[HSE03] orthorhombic ZrTiO₄ (Pmn2₁), (100) face, film 5.8 angstroms in thickness: calculated band gap = 5.5 eV [experimental value: bulk ZrTiO4 (alloy, Pbcn): band gap 3.65 eV (diffuse reflectance at room temperature)]
[DFT (PBEsol)] Nb₂CAs MAX phase, neutral carbon vacancy (V_C), supercell size: 32 atoms, reference: pure elements: formation energy = 1.8 eV